Calculated properties

AM05 gives Sr$_{3}$CaSe$_{4}$ (Pm$\bar{3}$m) (+2.25% [110]/[001] shear strain) a calculated band gap E$_{g}$ of 2.02 eV.
hybrid DFT (HSE06) predicts that Ti5Te6Se2 (C2/m) has a calculated band gap E$_{g}$ of 0.00 eV.
hybrid DFT (HSE06) gives TiPt$_{4}$Cu (F$\bar{4}$3m) (fixed TiCo$_{4}$Cu cell) a calculated band gap E$_{g}$ of 0.00 eV.
HSE12 predicts that ZrMoSnSe$_{6}$ (P3m1) has a calculated band gap E$_{g}$ of 0.00 eV.
hybrid DFT (HSE06) predicts that Pt$_{3}$Ni$_{3}$GeSi$_{5}$ (P4mm) has a calculated band gap E$_{g}$ of 0.00 eV.
DFT (r2SCAN) predicts that Ba4AsS3 (Pm-3m) (+3.6% biaxial strain in the (111) plane) has a calculated band gap E$_{g}$ of 0.00 eV.
HSE06+D3(BJ) gives AsOF (P2$_{1}$) a calculated band gap E$_{g}$ of 5.04 eV.
DFT (r2SCAN) gives Y4N2STeSe (P1) a calculated band gap E$_{g}$ of 1.45 eV.
rSCAN gives Ag$_{5}$Au$_{2}$ (C2/m) (+2% equibiaxial strain in (100)) a calculated band gap E$_{g}$ of 0.00 eV.
GW (G₀W₀@LDA) gives InBr (Cmcm) a calculated band gap E$_{g}$ of 1.29 eV. Experimentally, it has a band gap of 2.13 eV (single crystal, 2 K, wavelength-modulated absorption).
hybrid DFT (HSE06) gives KNaNb$_{2}$O$_{6}$ (Cm) a calculated band gap E$_{g}$ of 3.23 eV.
DFT (LDA) predicts that Y2Ru3Cu (R-3m) (+3.6% biaxial strain in the (0001) plane) has a calculated band gap E$_{g}$ of 0.00 eV.
BLYP gives Ti$_{2}$Cu$_{3}$ (P4/nmm) a calculated band gap E$_{g}$ of 0.00 eV.
B1WC gives cadmium dolomite (MgCdC$_{2}$O$_{6}$) (uniaxial strain ε = -4.5% along [11$\bar{2}$0]) a calculated band gap E$_{g}$ of 5.33 eV.
HSE06+D3(BJ) predicts that NbSn2Se2S4 (C2/m) (-0.75% biaxial strain in the (001) plane) has a calculated band gap E$_{g}$ of 0.00 eV.
hybrid DFT (HSE06) gives Hg$_{3}$Ag (Pmm2) a calculated band gap E$_{g}$ of 0.00 eV.